DFT results

The (1 1 0) surface of Co2 O7 V2 (C2/m) (9.8 Å thick film) was studied in HSEsol, where its calculated E_gap equals 3.2 eV.
Within r2SCAN+SOC, the (11-20) surface of Cr1 Fr1 Se2 (R3m) (7.7 Å thick film) is found to have an E_surf of 0.3 J/m2.
Within r2SCAN+SOC, Ag2 Cu3 (I4/mmm) (remark: doubtful: it includes the strain energy of another functional's geometry) is found to have an enthalpy of formation of 0.1 eV atom⁻¹.
The (0 1 0) surface of Co3 Ni1 Pd1 (Cmcm) (11.2 Å thick film) was studied in MS-B86bl, where its workfunction equals 4.3 eV.
The (001) surface of YNi4As2 (P42/mnm) (3.7 Å film) was studied in DFT-r2SCAN, where its E_surf equals 1.5 J/m2.
Within r2SCAN+SOC, a neutral Ge-on-Sb antisite in Sr5Ge2Sb (Fmmm) (32-atom cell, from the pure elements) (remark: doubtful: it includes the strain energy of another functional's geometry) is found to have an energy of formation of 1.5 eV.
Within vdW-DF-cx, an antimony-for-indium substitution in In1 Ni3 (P6_3/mmc) (1 out of 6) (remark: doubtful: it includes the strain energy of another functional's geometry) is found to have a substitution energy E_sub of -0.4 eV.
Within DFT-PBEsol, V substituting for Te in Ag2TeSe4 (Pbam) (1 in 4) is found to have a substitution energy E_sub of -1.9 eV.
Within DFT-HSE06, a neutral arsenic self-interstitial in As5 Au1 Sr8 (I-4) (simulation box of 28 atoms) is found to have a calculated maximum gap around the Fermi energy of 1.431 eV and a calculated E_gap (HOMO-LUMO) of 0.000 eV.
The (10-10) surface of β-TeO3 (7.2 Å thick film) was studied in DFT (LDA), where its ionization potential (IP) equals 8.5 eV.
Within DFT-r2SCAN, Bi substituting for Ge in HfTi2GeO8 (Pmm2) (1 in 4) is found to have a M_tot per cell of 1 Bohr magnetons and a maximum local spin moment of 0.149 Bohr magnetons.
Within LAK, Ge1 Mg1 O4 Zn1 (Cm) is found to have an effective mass of electrons of 0.32 m₀.
Within DFT-HSE06, a neutral indium monovacancy (site 1 of 2) in Al3 Ga2 In2 Sb7 (P1) (simulation box of 28 atoms) (remark: doubtful) is found to have a M_tot per cell of 0.500 Bohr magnetons and a maximum local spin moment of 0.225 Bohr magnetons.
A tin-for-bismuth substitution in As1 Bi1 La2 (R-3m) (1 out of 7) was studied in mBEEF (remark: doubtful: it includes the strain energy of another functional's geometry), where its substitution energy E_sub equals 1.3 eV.
A zinc-for-gallium substitution (14-fold site) in Ga3 Ni1 Rh2 (P4/mmm) (1 out of 12) was studied in DFT-PBEsol, where its average DOS within approximately ±0.4 eV of the Fermi level equals 0.435 states/eV per atom.
Within DFT-r2SCAN, Bi substituting for Cu in Cu2ZnSnS4 (I-42m) (1 in 10) is found to have a calculated E_gap (HOMO-LUMO) of 0.000 eV.
Within PET-OMat-S+D3(BJ) (machine-learned potential), Mo1 S2 Se2 W1 (Pmc2_1) is found to have a V/N of 19 Å³ per atom.
A tantalum-for-germanium substitution (site 2 of 3) in Ge4 Ir1 (P3_121) (1 out of 24) was studied in r2SCAN+D3(BJ), where its substitution energy E_sub equals 0.8 eV.
A free-standing 2D crystal of Pt2 S3 Se3 Ta1 (Cm) (1L) was studied in rev-vdW-DF2 (remark: doubtful), where its workfunction equals 4.6 eV.
Al1 Sb2 Y6 (P-62m) was studied in DFT-r2SCAN, where its a-axis length equals 8.239 Å and its c-axis length equals 4.365 Å.
Within r2SCAN+rVV10, Co3 Ir6 Sc1 Zr2 (C2/m) is found to have an enthalpy of formation of -0.5 eV atom⁻¹.
Within DFT-HSE06, the (1 1 0) surface of Mo1 Sb1 Ti2 (P4/mmm) (9.6 Å thick film) is found to have a workfunction of 4.3 eV.
A neutral interstitial helium atom in Ca1 Zn1 (Cmcm) (simulation box of 24 atoms) was studied in DFT-r2SCAN, where its largest atomic shift in the host crystal equals 0.081 Å.
A neutral Pt vacancy (6-fold site) in Ba3Pt7Sn2 (C2/m) (36-atom cell) was studied in HISS, where its average DOS within approximately ±0.4 eV of the Fermi level equals 0.323 states/eV per atom.
A sulfur-for-nitrogen substitution (site 1 of 2) in Hf4 N3 Si1 (P6_3/mmc) (1 out of 18) was studied in DFT-PBEsol (remark: doubtful: the k-mesh, or the interpolation on it, may be too coarse), where its average DOS within approximately ±0.4 eV of the Fermi level equals 0.377 states/eV per atom.
Pt2 Sc3 Sn3 (P-62m) was studied in DFT-r2SCAN, where its enthalpy of formation equals -1.0 eV atom⁻¹.
Cs2 In4 K1 O4 Rb1 (P1) was studied in DFT (LDA), where its V/N equals 24 Å³ per atom.
Within DFT-r2SCAN, a neutral titanium monovacancy (site 2 of 2) in Ba3 O9 Ti4 (R-3m) (32-atom supercell, referenced to the pure elements) is found to have an energy of formation of 1.7 eV.
CaFe3O4 (Pm-3m) was studied in EV93, where its average DOS within approximately ±0.4 eV of the Fermi level equals 0.744 states/eV per atom, its spin polarization near the Fermi level equals -99.14 % and its maximum local spin moment equals 3.631 Bohr magnetons.
Within DD-r2SCANH, a silicon-for-titanium substitution in O4 Sn2 Ti1 (P4_2/mbc) (1 out of 4) is found to have a calculated maximum gap around the Fermi energy of 2.149 eV and a calculated E_gap (HOMO-LUMO) of 2.149 eV. As measured, O4 Sn2 Ti1 (P42/mbc) has an optical gap of 1.5 eV (roughly, the onset of the photovoltage, at an unstated temperature, by surface photovoltage spectroscopy, on a powder).
Pt1 Ta8 (Fmmm) was studied in EAM (force field), where its bulk elastic modulus equals 189 GPa.
Sc2GaAl2N5 (R-3m) was studied in WC, where its calculated maximum gap around the Fermi energy equals 1.134 eV and its calculated E_gap (HOMO-LUMO) equals 1.134 eV.